DFT results

rhombohedral Al1 La2 O6 Sc1 (R-3, no. 148) / DFT (PBEsol) / mean atomic volume: 11.9 Å³/atom
orthorhombic Cd2 Se1 Te3 Zn2 (Pmm2, no. 25) / PET-OMat-S (machine-learned potential) / ΔH<sub>f</sub>: -0.50 eV/atom
CsRb3Se2 (P-4m2), on the lattice of CsRb3S2 / WC (remark: without LO-TO splitting) / highest optical phonon frequency at Γ: 125 1/cm
SnZn3Se2Te2 (R3m) / r2SCAN meta-GGA (remark: doubtful: it includes the strain energy of another functional's geometry) / ΔH<sub>f</sub>: -0.40 eV/atom
HfTaF6 (Fm-3m), on the lattice of HfVF6 / HSE06 hybrid DFT (remark: doubtful: a missing or small moment may come from starting with too little spin, or none) / lowest Γ-point phonon frequency excluding acoustic modes (imaginary reported as negative): -1083 1/cm
cubic Cu4 Mg1 Tl1 (F-43m, no. 216) / DFT-LDA / D(E) averaged from about 0.2 eV below to about 0.2 eV above E<sub>F</sub>: 0.442 states/eV per atom
Ga2Al2As3P (R3m) / r2SCAN meta-GGA / ΔH<sub>f</sub>: -0.56 eV/atom
orthorhombic Co1 Cu1 Pd8 (Cmmm, no. 65) / r²SCAN+rVV10 / D(E) averaged from about 0.2 eV below to about 0.2 eV above E<sub>F</sub>: 1.062 states/eV per atom / near-E<sub>F</sub> spin polarization: -41.89 % / maximum local spin moment: 2.349 Bohr magnetons
Al2Tl2SSe3 (P3m1) / DFT (PBEsol) / incompressibility: 55 GPa
trigonal Nb3 S5 Se1 (P3m1, no. 156) / DFT (PBEsol) (remark: doubtful: it includes the strain energy of another functional's geometry) / ΔH<sub>f</sub>: -1.14 eV/atom
orthorhombic Ba1 Ca1 Cd1 S3 (Cmcm, no. 63) / DFT (PBEsol) / lowest Γ-point phonon frequency excluding acoustic modes (imaginary reported as negative): 38.40 1/cm / orientationally averaged electronic relative permittivity ε<sub>r</sub>,∞: 5.612 / orientationally averaged refractive index in the long-wavelength limit: 2.369
rutile RuO<sub>2</sub>, (001)-plane biaxial strain: -2.25%, cell clamped out of plane / PBEsol+DMFT / long-time d-shell moment in the paramagnet (maximum over sites): 0.504 Bohr magnetons / largest instantaneous d-shell magnetic moment: 1.613 Bohr magnetons / effective mass enhancement: 1.523
Cd2STe (Pmn21), at 1.5 GPa / B3PW91 / computed smallest valence-to-conduction band gap at the same k-point: 1.590 eV
L10 PtPd / HSE06 hybrid DFT / computed band gap: 0.00 eV
NbAs (I41md), -2.4% biaxial strain in the (100) plane / HSE06 hybrid DFT / elastic strain energy: 18.39 meV per atom / average in-plane normal stress (+ tensile, − compressive): -6.825 GPa
AuCd-type MoPt, (010) biaxial strain, ε = -0.8% / MS-PBEl / computed band gap: 0.00 eV
monoclinic Bi1 La1 Rb2 Te4 (P2/m, no. 10) / r2SCAN meta-GGA / lowest Γ-point phonon frequency excluding acoustic modes (imaginary reported as negative): 32.10 1/cm / orientationally averaged electronic relative permittivity ε<sub>r</sub>,∞: 7.176 / orientationally averaged refractive index in the long-wavelength limit: 2.679
rhombohedral O3 Si1 Zn1 (R3c, no. 161) / mBEEF / mean atomic volume: 8.4 Å³/atom [lab value: O3 Si1 Zn1 (C2/c): volume 11.05 Å³/atom (diffraction)]
monoclinic Ge4 Pd1 Pt3 (Pm, no. 6) / rSCAN (remark: doubtful: it includes the strain energy of another functional's geometry) / ΔH<sub>f</sub>: -0.47 eV/atom
orthorhombic Bi1 Fe2 O8 Sb1 (Immm, no. 71), uniaxially strained by +0.8% along [100] / HSE06 hybrid DFT / computed smallest valence-to-conduction band gap at the same k-point: 2.191 eV / maximum local spin moment: 4.205 Bohr magnetons / elastic strain energy: 0.712 meV per atom / uniaxial tensile stress (negative in compression): 2.464 GPa
Ba3Mg2Cu2P4 (P-3m1) / HSE06 hybrid DFT / ΔH<sub>f</sub>: -0.96 eV/atom
rhombohedral Mn3 S2 Te2 Zn1 (R3m, no. 160) / DFT (PBEsol) (remark: not the ground state) / net magnetization: 1.81 μB/atom
tetragonal Cu2 Li1 S4 Sb1 (I-4, no. 82) / HSE06 hybrid DFT / computed smallest valence-to-conduction band gap at the same k-point: 1.499 eV / harmonic mean of the directional hole effective masses: 0.591 m0
rhombohedral Mg2 Ti3 (R-3m, no. 166), (0001) biaxial strain, ε = -2.4% / r2SCAN meta-GGA / lowest Γ-point phonon frequency excluding acoustic modes (imaginary reported as negative): 170.1 1/cm